Calculated properties

We ran DFT (PBE) on CrN (chromium mononitride) (space group I4/mmm) and found that its bulk modulus K is 244 GPa. When CrN (Pnma) is measured, the bulk modulus is 243 GPa (zero-pressure modulus from compression).